DFT results

Task: estimate the DFT (PBEsol) result for the Vac_I^0 defect in RbKBrI [No. 123] (vs. pure elements, 32 atoms/cell) (remark: doubtful: it includes the strain energy of another functional's geometry).
Answer: ΔEf 3.7 eV

Task: estimate the DFT (PBE) result for a (100)-oriented surface of Ta4WC5 [No. 87] (14.1 Å thick film).
Answer: γ_surf 1.9 J/m²

Task: estimate the DFT (PBEsol) result for the (010) surface of BaNCSCl [P21/m] (6.9 Å film).
Answer: ionization potential (IP) 5.4 eV

Task: estimate the DFT (PBEsol) result for TaWMo2P4 [No. 38].
Answer: lattice parameter a 3.224 angstrom, unit cell dimension b 6.432 angstrom and c-axis lattice parameter 11.19 angstrom

Task: estimate the HSE03 result for the (11-20) surface of In3As2Sb [P3m1] (4.4 Å film).
Answer: calculated band gap 1.8 eV

Q: What does DFT (PBE) give for ordered GaP0.8As0.2 [No. 8]?
A: The formation energy from the elements is -0.4 eV atom⁻¹.

Q: What does r²SCAN+D3(BJ) give for a (110)-oriented surface of rock-salt MgS [No. 225] (9.2 Å thick film)?
A: The electron affinity (EA) is 3.1 eV.

Task: estimate the BLYP result for the Vac_Cu^0 defect (16-fold site) in LuCu5 [No. 119] ((001)-oriented, in-plane biaxial strain of -2%, supercell size 24 atoms).
Answer: electronic density of states near the Fermi level (within about 0.4 eV) 0.449 states/eV per atom

In experiments on Ga0.25Al0.75N (alloy, wurtzite, P63mc), the band gap is 5.25 eV (film, 300 K, deep-UV photoluminescence).
Task: estimate the HSE06@PBE result for a (010)-oriented surface of ordered Ga0.25Al0.75N [No. 8] (6.3 Å thick film).
Answer: calculated band gap 3.8 eV

Task: estimate the HSE06@PBE result for the (10-10) surface of Li2HfF6 [P-31m] (4.3 Å film).
Answer: electron affinity (EA) 1.0 eV

Task: estimate the DFT-LDA result for the (110) surface of Li2AgPb [F-43m] (4.7 Å film).
Answer: calculated band gap 0.0 eV

Q: What does r2SCAN meta-GGA give for a nanosheet of LiTa2S4 [No. 164] (number of layers: 1)?
A: The electronic density of states near the Fermi level (within about 0.2 eV) is 0.343 states/eV per atom.

Q: What does AM05 give for Ta6InPb [No. 200] (remark: doubtful)?
A: The electronic density of states near the Fermi level (within about 0.4 eV) is 1.098 states/eV per atom.

Task: estimate the DFT-LDA result for a nanosheet of Sn2GeTe6.
Answer: electronic density of states near the Fermi level (within about 0.4 eV) 0.534 states/eV per atom

Task: estimate the vdW-DF-C09 result for the Vac_O^0 defect (site 1 of 2) in Sr2Pb2O3S [No. 42] (supercell size: 32 atoms).
Answer: calculated E_LUMO − E_HOMO 0.295 eV

Q: What does PBE+D3(BJ) give for hexagonal LiZnSb?
A: The calculated direct gap Eg,dir is 0.417 eV.

Task: estimate the DFT (PBE) result for Fe substituting for Ni in CoNiSi4 [P4/mmm] (1 in 4).
Answer: ΔE_sub 0.2 eV

Q: What does B3LYP give for the (001) surface of wulfenite (PbMoO4) [I41/a] (9.0 Å film)?
A: The electron affinity (EA) is 3.9 eV.

Q: What does DFT-LDA give for a (11-20)-oriented surface of CuCrSe2 [No. 160] (5.5 Å thick film)?
A: The mean nearest-neighbour distance is 2.340 angstrom, the extent of the slab's atomic coordinates along the surface normal is 3.960 angstrom and the minimum atomic pair distance r_min is 2.291 angstrom.

Task: estimate the DFT-LDA result for a (100)-oriented surface of InGa2Al3Sb6 [No. 5] (13.3 Å thick film).
Answer: ionization potential (IP) 4.9 eV

Q: What does rSCAN give for the Vac_O^0 defect in CuCrO2 [No. 12] (vs. pure elements, 32 atoms/cell) (remark: doubtful: it includes the strain energy of another functional's geometry)?
A: The ΔEf is 5.1 eV.

Task: estimate the HSE06@PBE result for a (010)-oriented surface of ordered Ge0.5Si0.5O2 [No. 14] (8.7 Å thick film).
Answer: ionization potential (IP) 9.8 eV

Task: estimate the EAM (force field) result for CoNiAl2 [Cmcm].
Answer: average volume per atom 11 Å^3/atom

Q: What does DFT (PBE) give for a (100) film of Pt2Ni3 (about 8 Å thick ({211} on the underlying cubic axes), with Au for the outermost Pt)?
A: The mean nearest-neighbour distance is 2.549 angstrom, the distance between the outermost atomic planes is 6.747 angstrom and the distance from a substituted site to the nearest host atom in the film is 2.653 angstrom.